First-principles data

wurtzite magnesium telluride, -1.5% biaxial strain in the (0001) plane by DFT-HSE06 -> average volume per atom 33.1 A^3/atom [experimental value: unstrained MgTe (P63mc): volume 32.42 Å³/atom (diffraction)]